Within r2SCAN+U, tetragonal FeF2 (I-42d) is found to have a volume of 26 Å^3/atom. In the lab, FeF2 (P42/mnm) shows a volume of 12.17 Å³/atom (diffraction).

Within r2SCAN+rVV10, tetragonal ThI2Cl2 (I41md) is found to have a volume of 34 Å^3/atom.

CsAlF3 (I4mm) was studied in r²SCAN, where its volume equals 20 Å^3/atom.

Within r2SCAN+rVV10, orthorhombic GaMgSbTe (Pmm2) is found to have a volume of 31 Å^3/atom.

orthorhombic BiSeI (Pnma) was studied in r2SCAN+rVV10, where its volume equals 33 Å^3/atom. As measured, it has a volume of 32.34 Å³/atom (293 K, diffraction).

Ru3P (I-4) was studied in r²SCAN, where its volume equals 13 Å^3/atom.

Within r²SCAN, hexagonal YTlS2 (P63/mmc) is found to have a volume of 27 Å^3/atom.

Within r2SCAN+rVV10, trigonal OsNa2F6 (P-31m) is found to have a volume of 13 Å^3/atom.

Within r²SCAN, AgMnF5 (C2/c) is found to have a volume of 14 Å^3/atom.

Within r²SCAN, cubic PbMgLi2 (F-43m) is found to have a volume of 20 Å^3/atom. In experiments on PbMgLi2 (Fm-3m), the volume is 19.49 Å³/atom (diffraction).

Within r2SCAN+U+rVV10, tetragonal Mn4NBr5 (I41/a) is found to have a volume of 26 Å^3/atom.

Within r2SCAN+rVV10, trigonal VCrLiF6 (P-31c) is found to have a volume of 10 Å^3/atom.

Within GGA-PBE, cubic Sc2CdO4 (Fd-3m) is found to have a volume of 13 Å^3/atom.

Within HSE06+D3, hexagonal VCsI3 (P63/mmc) is found to have a volume of 37 Å^3/atom. Experimentally, it has a volume of 38.72 Å³/atom (diffraction).

NaCu4TeSe3 (P-6m2) was studied in r²SCAN, where its volume equals 21 Å^3/atom.

Within r²SCAN, orthorhombic PtUGe (Imm2) is found to have a volume of 20 Å^3/atom. Experiment gives it a volume of 19.36 Å³/atom (diffraction).

ScRhS3 (R-3) was studied in r²SCAN, where its volume equals 20 Å^3/atom.

monoclinic CuS2 (P21) was studied in GGA-PBE, where its volume equals 45 Å^3/atom. Experimentally, CuS2 (Pa-3) has a volume of 16.17 Å³/atom (diffraction).

RbRu2O5F (I41md) was studied in HSE, where its volume equals 14 Å^3/atom.

brizziite (NaSbO3) was studied in GGA-PBE, where its volume equals 14 Å^3/atom. Measurements on NaSbO3 (R-3) find a volume of 12.92 Å³/atom (diffraction).

Within HSE, rhombohedral Cs2GeI3Cl3 (R3m) is found to have a volume of 41 Å^3/atom.

Fe2SiO4F (C2/c) was studied in r2SCAN+U, where its volume equals 12 Å^3/atom.

Within r2SCAN+rVV10, rhombohedral YbRbSe2 (R-3m) is found to have a volume of 30 Å^3/atom.

cubic Mn2MgH4 (Fd-3m) was studied in r²SCAN, where its volume equals 8 Å^3/atom.

Within r²SCAN, rhombohedral LaBO3 (R3m) is found to have a volume of 12 Å^3/atom. Experiment gives LaBO3 (Pnma) a volume of 12.52 Å³/atom (diffraction).

TiVB (P-62m) was studied in r²SCAN, where its volume equals 12 Å^3/atom.

tetragonal BeNiHf (P4/nmm) was studied in r²SCAN, where its volume equals 13 Å^3/atom.

Li8Sr (P4/nnc) was studied in r²SCAN, where its volume equals 25 Å^3/atom.

Within r²SCAN, spinel MgV2O4 (Fd-3m) is found to have a volume of 10 Å^3/atom. Measurements on it find a volume of 10.66 Å³/atom (diffraction).

hexagonal Pd6MoTi (P63/mmc) was studied in r²SCAN, where its volume equals 15 Å^3/atom.

orthorhombic BeMg2TeO6 (Pnma) was studied in r²SCAN, where its volume equals 10 Å^3/atom.

Within HSEsol, orthorhombic Cs2GeI2Br4 (Cmmm) is found to have a volume of 37 Å^3/atom.